| Crystal | Space group | Case | Theory | Remark | Magnetic moment [μB/atom] | measured |
|---|---|---|---|---|---|---|
| rocksalt CrC | - | biaxial ε$_{∥}$ = +1.6%, (110) plane | hybrid DFT (HSE06) | - | 0.97 | - |
| cubic GaMn$_{2}$Ti | Fm$\bar{3}$m, no. 225 | biaxial ε$_{∥}$ = +2.4%, (001) plane | MGGAC | doubtful | 1.30 | - |
| orthorhombic GaCrIr$_{2}$O$_{8}$ | Immm, no. 71 | - | hybrid DFT (HSE06) | doubtful | 0.08 | - |
| orthorhombic Co$_{5}$As | Cmmm, no. 65 | - | PBEsol+SOC | - | 0.98 | - |
| K2FeGeTe4 | I-42m | +1% uniaxial strain along [001], other dimensions held | mTASK | - | 0.50 | - |
| tetragonal ZnRuSr$_{2}$O$_{6}$ | I4/m, no. 87 | - | PBEsol+SOC | - | 0.20 | - |
| monoclinic CuCl$_{3}$ | C2/m, no. 12 | - | PBEsol+SOC | not the ground state | 0.49 | - |
| hexagonal Cd$_{3}$Ti$_{4}$ | P6/mmm, no. 191 | - | DFT (r2SCAN) | doubtful | 0.01 | - |
| CrNi5 | Cmmm | - | SOGGA | - | 0.24 | - |
| hexagonal Cu$_{3}$Ni$_{2}$Sr | P6/mmm, no. 191 | keeping the SrNi$_{2}$Zn$_{3}$ lattice | DFT-LDA | - | 0.00 | - |
| tetragonal NiRuGe | P4/nmm, no. 129 | - | AM05 | - | 0.16 | - |
| hexagonal Al$_{3}$Ni$_{2}$Y | P6/mmm, no. 191 | keeping the YPd$_{2}$Al$_{3}$ lattice | DFT (PBEsol) | - | 0.00 | - |
| L21 AlTiZr$_{2}$ | - | - | PBEsol+SOC | - | 0.35 | - |
| orthorhombic SnV$_{2}$Ti | Ama2, no. 40 | keeping the TiNb$_{2}$Sn lattice | DFT (r2SCAN) | doubtful | 0.62 | - |
| CoRuF6 | R-3 | at 3 GPa | DFT (r2SCAN) | - | 0.62 | - |
| tetragonal NiCoIr$_{10}$ | I4/mmm, no. 139 | - | DFT (r2SCAN) | - | 0.27 | - |
| cubic CoMn$_{2}$Ge | F$\bar{4}$3m, no. 216 | biaxial ε$_{∥}$ = -3%, (001) plane | rSCAN | doubtful: the run may have ended in a false, metastable or unconverged electronic or spin state | 2.20 | unstrained CoMn2Ge (F-43m): saturation moment per atom = 0.7475 μB (polycrystal, 5 K, SQUID) |
| Mo2Mn3Si | R-3m | - | WC | - | 0.70 | - |
| orthorhombic FeCa$_{2}$BaO$_{5}$ | Immm, no. 71 | - | DFT (r2SCAN) | - | 0.44 | - |
| tetragonal Fe$_{2}$CrCSn | P4/mmm, no. 123 | uniaxial strain ∥ [001]: +1.5% | DFT-LDA | - | 0.81 | - |
| tetragonal Al$_{4}$Fe$_{5}$Si | P4/mmm, no. 123 | biaxial ε$_{∥}$ = +1.5%, (110) plane | DFT (PBEsol) | - | 0.25 | - |
| orthorhombic Co$_{2}$LaSb$_{2}$ | Fmmm, no. 69 | - | hybrid DFT (HSE06) | doubtful: it relaxed to a cell whose proportions differ from the given one's by over 8% | 0.77 | - |
| rhombohedral Al$_{2}$Co$_{3}$ | R$\bar{3}$m, no. 166 | - | hybrid DFT (HSE06) | - | 1.00 | - |
| Co2FeSi | Fm-3m | -2.4% uniaxial strain along [001] | LAK | - | 1.50 | unstrained Co2FeSi (Heusler L2_1, Fm-3m): saturation moment per atom = 1.5 μB (low temperature magnetometry) |